Formula  Symmetry  System  observed  Method  Remark  Result
Nb3Te  Pm-3n  -  -  HSE  -  atomic volume 17.9 A^3/atom
Li6OTe2  #225  -  -  r²SCAN  -  hole eff. mass (directional harmonic avg.) 0.403 m_e
rhombohedral LaAlO3  -  ε_biax = +2.4% in the (10-10) plane  unstrained LaAlO3 (R-3c): volume = 10.85 Å³/atom (diffraction)  GGA-PBEsol  -  atomic volume 11.1 A^3/atom
Al5As2P3  R3m  -  -  optB88-vdW  doubtful: it includes the strain energy of another functional's geometry  ΔH_f -0.67 eV per atom
BaMg3O4  Cmmm  -  -  MACE-MPA-0 (machine-learned potential)  without LO-TO splitting  maximum zone-center phonon frequency (no LO-TO splitting) 560 1/cm
Li3MoO3F3  #146  at a pressure of 1.5 GPa  -  GGA-PBEsol  -  lowest optical phonon frequency at Γ (imaginary shown as negative) 160.6 1/cm; ⟨ε_∞⟩ 3.040; directionally averaged long-wavelength refractive index 1.744; optical birefringence (extraordinary minus ordinary) -0.141
Ca2CuAl7  #99  -  -  PET-OMAD-S (machine-learned potential)  -  lowest optical phonon frequency at Γ (imaginary shown as negative) 91.03 1/cm
C15 TaV2  #227  -3% uniaxial deformation along [110]  -  r²SCAN  -  N(E) within ~0.2 eV of E_F 1.355 states/eV per atom; stress along the uniaxial loading direction (positive for tension) -3.029 GPa
Ga3AlP4  #8  -  -  r²SCAN  -  calculated E_gap 1.00 eV
KZrF5  #71  ε_biax = -1.5% in the (001) plane  -  r²SCAN  without LO-TO splitting  maximum zone-center phonon frequency (no LO-TO splitting) 600 1/cm
Y3ZrTi2N6  C2/m  -  -  WC  -  calculated E_gap 0.00 eV
RuO2  #136  (001) biaxial strain, ε_∥ = -2.25%, ε_⊥ = 0  unstrained RuO2 (rutile, P42/mnm): highest zone-centre phonon = 716 cm⁻¹ (single crystal, B2g, highest of Raman-active modes only, Raman scattering)  PET-OMat-S (machine-learned potential)  without LO-TO splitting  maximum zone-center phonon frequency (no LO-TO splitting) 755 1/cm
MgLa2HfO6  #146  -  -  GGA-PBEsol  -  lowest optical phonon frequency at Γ (imaginary shown as negative) 25.39 1/cm; ⟨ε_∞⟩ 4.767; directionally averaged long-wavelength refractive index 2.183; optical birefringence (extraordinary minus ordinary) -0.091
Fr2K2OI2  #139  -  -  r²SCAN  without LO-TO splitting  maximum zone-center phonon frequency (no LO-TO splitting) 256 1/cm
Nb2MoAlC2  #186  -  -  r²SCAN  -  N(E) within ~0.4 eV of E_F 0.388 states/eV per atom
W5Cr  P4/mmm  -  -  r²SCAN  -  atomic volume 15.2 A^3/atom